Calculated properties

[PBEsol] orthorhombic BTO: volume = 12.8 Å³/atom; vs observed: volume 12.87 Å³/atom (diffraction)